PbCsI₃ in I4/mcm, ε_[100] = +2.4%, uniaxial
functional: HSE06@PBE
calculated band-gap energy: 1.85 eV

NbInBa₂O₆ in P4/mmm, +1% biaxial strain parallel to (001)
functional: HSE06@PBE
calculated band-gap energy: 2.04 eV

CsCl-type RuHf, -3% biaxial strain parallel to (110)
functional: r²SCAN
calculated band-gap energy: 0.00 eV

Sn₂SiGeO₈ in Pm
functional: GW (G0W0 from PBE)
calculated band-gap energy: 2.85 eV

Pb₂GeSe₃ in P3̄m1, P3̄m1 ordered phase, 33% dissimilar pairs
functional: HSEsol
calculated band-gap energy: 0.39 eV

Ni₂ZrHfSi₄ in Pm, -1.5% biaxial strain parallel to (001)
functional: RPBE
calculated band-gap energy: 0.00 eV

Ge₅C₃ in Pm
functional: r²SCAN
calculated band-gap energy: 0.00 eV

cubic GaP
functional: GW (G0W0 from PBEsol)
calculated band-gap energy: 2.06 eV
observed: band gap 2.26 eV (300 K)

Pb₂OF₂ in Cmmm
functional: HSE06@PBE
calculated band-gap energy: 2.27 eV

Al₂GaInN₄ in P3m1, ε_[11̄00] = -0.5%, uniaxial
functional: HSE06@PBE
calculated band-gap energy: 2.39 eV

ZnMgO₂ in R3̄m, +2% strain along the [0001] axis, no transverse cell relaxation
functional: r²SCAN
calculated band-gap energy: 2.82 eV
observed: Mg0.5Zn0.5O (alloy): band gap 4.5 eV (film)

Zr₂SrBaO₆ in P4/mmm
functional: HSE06@PBE
calculated band-gap energy: 5.12 eV

Mg3ZnO4 in Imm2
functional: HSE06@PBE
calculated band-gap energy: 4.11 eV

NbO₂ in I4₁/amd, -0.5% biaxial strain parallel to (110)
functional: LDA
calculated band-gap energy: 0.00 eV
observed: unstrained NbO2 (I41/a): band gap 0.88 eV

inverse perovskite Ba3PbO in Pm-3m, -2.4% biaxial strain in the (001) plane
functional: PBE+D3(BJ)
calculated band-gap energy: 0.00 eV

β-SnSe
functional: HSE06@PBE
remark: doubtful: the step to a band edge, which was taken from another method's bands, may not hold here
calculated band-gap energy: 0.48 eV
observed: SnSe (Pnma): band gap 0.9 eV (indirect)

B2 NiMn in Pm-3m, +1.5% shear strain between [001] and [110]
functional: PBEsol
calculated band-gap energy: 0.00 eV
observed: unstrained NiMn (L1_0, P4/mmm): band gap 0 eV (a metal, no gap)

Ti₂WHfSi₄ in Pm, ε_biax = +3% in the (010) plane, all other strains zero
functional: r²SCAN
calculated band-gap energy: 0.00 eV

Zr₄SSe₆Te in P3m1, +1% biaxial strain parallel to (0001)
functional: rev-vdW-DF2
calculated band-gap energy: 0.00 eV

tetragonal PbTiO3 in P4mm
functional: HSE06
calculated band-gap energy: 2.70 eV

Ba₂H₃NO₆ in P6̄2m, ε_[0001] = +1%, uniaxial
functional: HSE06@PBE
calculated band-gap energy: 4.50 eV

Sc2Ti2O7 in C2/m
functional: GW (G0W0 from PBE)
calculated band-gap energy: 5.72 eV

In₃PAsSb in P3m1
functional: PBE0
calculated band-gap energy: 0.44 eV

GeSi₃ in R3m
functional: HSEsol
calculated band-gap energy: 1.00 eV

rutile MgF₂ in P4₂/mnm
functional: PBE+U
calculated band-gap energy: 6.88 eV
observed: band gap 12.4 eV (reflectance)

tetragonal BiOBr in P4/nmm, +2.4% biaxial strain parallel to (001)
functional: GW (G0W0 from LDA)
calculated band-gap energy: 2.98 eV
observed: unstrained BiOBr (P4/nmm): band gap 2.75 eV (indirect)

ReMoSe₃Te in P3m1, P = 6 GPa
functional: LDA (VWN)
calculated band-gap energy: 0.00 eV

Bi₂PbCu in P4/mmm
functional: PBEsol
calculated band-gap energy: 0.00 eV

rhombohedral Sb in R3̄m
functional: PBE+rVV10L
calculated band-gap energy: 0.00 eV
observed: Sb (amorphous): band gap 0.1 eV

Ga₆InSb₇ in Imm2, +1.5% strain along the [010] axis, no transverse cell relaxation
functional: LDA
calculated band-gap energy: 0.00 eV

PbSnBa₂O₆ in P4/mmm, P = 2.5 GPa
functional: HSE06
calculated band-gap energy: 0.55 eV

MoW₃O₁₂ in Pmm2, ε_[010] = -3%, uniaxial
functional: PBEsol
calculated band-gap energy: 0.32 eV